{"formula": "Pt1 Rh2 Ti3", "sg": "P4/mmm, No. 123", "case": "on the lattice of Sc3Rh2Pt", "xc": "SCAN", "D(E) averaged from about 0.2 eV below to about 0.2 eV above EF [states/eV per atom]": 1.498}
{"formula": "cubic perovskite strontium metasilicate", "xc": "MACE-MPA-0 (machine-learned potential)", "V/N [Å3/atom]": 10.1, "observed": "SrSiO3 (C2/c): volume = 14.87 Å³/atom (293 K, diffraction)"}
{"formula": "ZrSe3 (zirconium triselenide)", "sg": "P21/m, No. 11", "case": "+3% biaxial strain in the (001) plane, other dimensions held", "xc": "r2SCAN+D3(BJ)", "remark": "without LO-TO splitting", "ω_max(Γ) [cm^-1]": 307, "observed": "unstrained ZrSe3 (monoclinic quasi-1D ZrSe3, P21/m): highest zone-centre phonon = 300 cm⁻¹ (Raman scattering)"}
{"formula": "Ti4AgZn", "sg": "P4/mmm", "xc": "HSE06", "theoretical band gap [eV]": 0.00}
{"formula": "Ti3Sn", "sg": "Cmcm", "xc": "r2SCAN", "minimum optical phonon frequency ω_min at the Γ point (imaginary modes negative) [cm^-1]": 94.95}
{"formula": "Co1 Nb1 Si1", "sg": "F-43m, No. 216", "xc": "BEEF-vdW", "minimum optical phonon frequency ω_min at the Γ point (imaginary modes negative) [cm^-1]": 280.9}
{"formula": "Cd4 S1 Se2 Te3 Zn2", "sg": "P1, No. 1", "case": "+1% biaxial strain in the (100) plane", "xc": "PBEsol", "energy difference ΔE with respect to the unstrained lattice [meV/atom]": 1.579, "half-trace of the in-plane stress tensor (compression negative) [GPa]": 0.889}
{"formula": "Ba1 Mg1 Si1 Sn2", "sg": "I-4m2, No. 119", "xc": "PBEsol", "bulk modulus [GPa]": 43}
{"formula": "Lu1 Ni2 Si2", "sg": "I4/mmm, No. 139", "case": "+1% uniaxial strain along [100]", "xc": "r2SCAN", "minimum optical phonon frequency ω_min at the Γ point (imaginary modes negative) [cm^-1]": 135.7}
{"formula": "Sc2RuFe", "sg": "P4/mmm", "xc": "PBEsol", "formation energy [eV/atom]": -0.27}
{"formula": "ZrGeO4", "sg": "I41/amd", "xc": "PBEsol", "formation energy [eV/atom]": -2.64}
{"formula": "LiAlTe2 (lithium aluminum telluride)", "sg": "P-3m1, No. 164", "xc": "HSE06", "theoretical band gap [eV]": 1.14}
{"formula": "Ge1 Pb3 Sn4", "sg": "Pmm2, No. 25", "xc": "PET-OMat-S (machine-learned potential)", "minimum optical phonon frequency ω_min at the Γ point (imaginary modes negative) [cm^-1]": 12.98}
{"formula": "BiSc3In2N6", "sg": "P3m1", "xc": "GW (G₀W₀@HSE06)", "theoretical band gap [eV]": 1.61}
{"formula": "Eu1 F1 Mn1 Sb1", "sg": "Pmmn, No. 59", "case": "at 3 GPa", "xc": "r2SCAN", "magnetic moment per atom [Bohr magnetons per atom]": 0.00}
{"formula": "Ca5VO6", "sg": "C2/m", "case": "+2% uniaxial strain along [010], other dimensions held", "xc": "PBEsol", "remark": "not the ground state", "minimum optical phonon frequency ω_min at the Γ point (imaginary modes negative) [cm^-1]": 178.5}
{"formula": "As1 Au1 S2", "sg": "P-1, No. 2", "xc": "PBEsol", "isotropic aggregate VS [km/s]": 1.331, "θD^el [K]": 155.2}
{"formula": "Ag1 La1 Sb1", "sg": "P63/mmc, No. 194", "xc": "LDA", "formation energy [eV/atom]": -0.77}
{"formula": "P4 Si1 Tl2 Zn1", "sg": "I-42m, No. 121", "xc": "HSE06", "theoretical density [g/cm^3]": 5.683, "mean distance to the closest neighbouring atom [Å]": 2.367, "a-axis lattice constant [Å]": 5.689, "c [Å]": 11.31, "average Tl-site bond length (4 nearest neighbors) [Å]": 2.574}
{"formula": "Mg1 Ti2", "sg": "Cmcm, No. 63", "case": "on the lattice of Ti2In", "xc": "HISS+SOC", "D(E) averaged from about 0.2 eV below to about 0.2 eV above EF [states/eV per atom]": 0.588}
{"formula": "LaInCu2O4", "sg": "P-3m1", "xc": "HSE06", "theoretical band gap [eV]": 1.63}
{"formula": "Al1 F1 Li2 O2", "sg": "P-3m1, No. 164", "xc": "TASK", "remark": "doubtful", "hole eff. mass (directional harmonic avg.) [m0]": 1.216}
{"formula": "Ge1 Se4 Sr2", "sg": "Ama2, No. 40", "case": "-1.5% biaxial strain in the (001) plane", "xc": "r2SCAN", "minimum optical phonon frequency ω_min at the Γ point (imaginary modes negative) [cm^-1]": 41.06, "ε∞ (isotropic average)": 5.501, "mean long-wavelength refractive index": 2.345}
{"formula": "La1 Rh1 Sc2 Zn2", "sg": "I4mm, No. 107", "xc": "r2SCAN", "D(E) averaged from about 0.4 eV below to about 0.4 eV above EF [states/eV per atom]": 0.745, "frequency of the highest optical mode at Γ in the computed cell [cm^-1]": 244.2}
{"formula": "Ca1 Se2 Sn1", "sg": "R-3m, No. 166", "xc": "HSE06", "theoretical band gap [eV]": 1.48}
{"formula": "O6 Ru1 Ta1 V1", "sg": "P42nm, No. 102", "xc": "MACE-MPA-0 (machine-learned potential)", "remark": "without LO-TO splitting", "ω_max(Γ) [cm^-1]": 752}
{"formula": "O5 Sr1 W1 Zn1", "sg": "C2/c, No. 15", "xc": "r2SCAN", "formation energy [eV/atom]": -2.50}
{"formula": "Ag2 In1", "sg": "Cmcm, No. 63", "case": "-0.75% biaxial strain in the (001) plane", "xc": "r2SCAN", "distance from indium to the furthest atom in its first coordination sphere [Å]": 3.109}
{"formula": "Ti6C3N2", "sg": "C2/m", "xc": "r2SCAN+SOC", "V/N [Å3/atom]": 10.8}
{"formula": "Mo3 Pt2 W3", "sg": "P-4m2, No. 115", "xc": "EAM (force field)", "elastic stiffness c44 [GPa]": 55.70, "Poisson's ratio (Voigt–Reuss–Hill average)": 0.397, "longitudinal sound velocity vl (polycrystalline) [km/s]": 3.669, "isotropic aggregate VS [km/s]": 1.514, "θD^el [K]": 198.8}
{"formula": "BeAg2PbS4", "sg": "I-4", "xc": "PET-OMAD-S (machine-learned potential)", "minimum optical phonon frequency ω_min at the Γ point (imaginary modes negative) [cm^-1]": 41.07, "orientation-averaged phonon thermal conductivity at 300 K [W m-1 K-1]": 1.355, "basal-plane (⊥ c) lattice thermal conductivity at T = 300 K [W m-1 K-1]": 1.450, "lattice thermal conductivity in the c direction at 300 K [W m-1 K-1]": 1.166, "κl,avg (300 K, no isotope scattering) [W m-1 K-1]": 1.358}
{"formula": "Ni5 Pd1", "sg": "P-6m2, No. 187", "xc": "PBEsol", "minimum optical phonon frequency ω_min at the Γ point (imaginary modes negative) [cm^-1]": 60.69}